First-principles data

Sc4HfN4 in I4/m | r²SCAN | formation energy -1.90 eV atom⁻¹
CuGa₂AsTe₂ in I4̄m2, No. 119 | r²SCAN | ρ_calc 5.74 g cm⁻³ | energy above the lowest-energy combination of other phases 17 meV atom⁻¹ | cohesive energy (E_coh) 3.19 eV atom⁻¹
Si₂BAs in I4̄2d, No. 122 | HSE | calculated minimum vertical gap between the valence and conduction bands 0.63 eV
Cu₂In₂TeS₃ in C2, No. 5 | r2SCAN+rVV10 | modulus of rigidity 25 GPa | modulus of elasticity in tension 67 GPa
NdGeH in Cmcm | r²SCAN (remark: 4f moments left out) | net magnetization 0.00 μB per atom
dicesium trisulfide in Cmc2₁, No. 36 | r2SCAN+rVV10 | ρ_calc 3.60 g cm⁻³ | energy above the lowest-energy combination of other phases -38 meV atom⁻¹ | cohesive energy (E_coh) 3.18 eV atom⁻¹ [measured: density = 3.47 g/cm³]
Na₂InBi₅ in I4/mmm, No. 139 | r2SCAN+rVV10 | average volume per atom 28.9 Å3/atom
Zr₃O₃N₂ in Cmcm, No. 63 | HSE06+D3 | average volume per atom 13.9 Å3/atom
chalcopyrite silver aluminum telluride, temperature: 600, bands: hse06, carriers: electrons, doping: 19 | phonons at Γ and the response to a field (r2SCAN) | zero-frequency dielectric constant ε(0) given to AMSET 9.5 | effective polar optical phonon energy 27 meV
(0001) α-gadolinium surface | r²SCAN | work function φ 3.65 eV [measured: work function = 3.3 eV ((0001) face, 295 K, angle-resolved photoemission with synchrotron radiation)]
Tb₂Rh₃Sn₅ in Cmc2₁, No. 36 | r²SCAN | modulus of rigidity 46 GPa | modulus of elasticity in tension 120 GPa
C₄H₆N₁₀ in P2₁/c, No. 14 | HSE | calculated bandgap energy 5.35 eV
InGa₃N₄ in Cm, No. 8 | r2SCAN with independent particles and G0W0's gap, at long wavelengths | long-wavelength birefringence in the independent-particle approximation 0.037 | n(0) (IPA) 2.31
YHfN2 in R-3m | Meep, on r2SCAN | dense L/S contrast of the mask 99.9 % | mask-induced best-focus difference between two pitches 13.3 nm
MgTi2O4 in Cmcm | r2SCAN+rVV10 | formation energy -3.13 eV atom⁻¹
(100) MgGaF₅ surface in C2/c, No. 15 | r²SCAN (remark: perhaps lowered by a distortion) | surface energy γ 0.61 J/m^2
Mn₂Co₃Si in P3̄m1, No. 164 | r²SCAN | formation energy -0.37 eV atom⁻¹
BaAuSi in P-6m2, (11-22) surface | r²SCAN | work function φ 3.03 eV
platinum digermanide in Pnnm, No. 58 | r²SCAN | bulk modulus B0 126 GPa
CuCo4GaSe8 in F-43m, temperature: 300 | Boltzmann equation in PET-MAD, on a structure that the potential relaxed and DFT didn't | orientationally averaged κph at T = 300 K from the BTE with MLIP force constants 11.60 W/(m·K) | lattice thermal conductivity (LTC) along the highest-LTC direction, MLFF-based BTE, 300 K 11.60 W/(m·K) | lattice thermal conductivity along the least conductive direction at 300 K (BTE, machine-learned potential) 11.60 W/(m·K) | max-to-min anisotropy ratio of the phonon thermal conductivity at 300 K from BTE calculations with a machine-learned force field 1.00 | direction-averaged LTC in the isotopically pure limit at 300 K (MLP-based phonon BTE) 11.91 W/(m·K) | mean relative phonon linewidth at 300 K (BTE, machine-learning potential) 0.56 %
Sr₅Sb₂O₂ in Ima2, No. 46 | r2SCAN+rVV10 | electron DOS mass 0.71 m₀ | hole density-of-states effective mass 1.10 m₀ | smallest splitting between the lowest and next conduction bands near the conduction band minimum 0.00 eV | smallest principal value of the conduction-band effective mass tensor 0.38 m₀ | m*e along the heaviest axis 0.50 m₀ | magnitude of the exchange splitting of the conduction band edge 0.00 eV
MgGeP2 in I-42d | r2SCAN+rVV10 | max. principal κL (300 K, BTE, r2SCAN) 24.87 W/(m·K)
(201̄) Pd₃AgBi surface in P2₁/m, No. 11 | GGA-PBEsol | work function φ 4.67 eV
Zn₂PN₃ in Cmc2₁, No. 36 | the Bethe-Salpeter equation for an X-ray absorption spectrum (on r2SCAN's bands) | BSE-calculated cross-section σ at the first peak of the phosphorus K-edge NEXAFS spectrum 0.67 Mb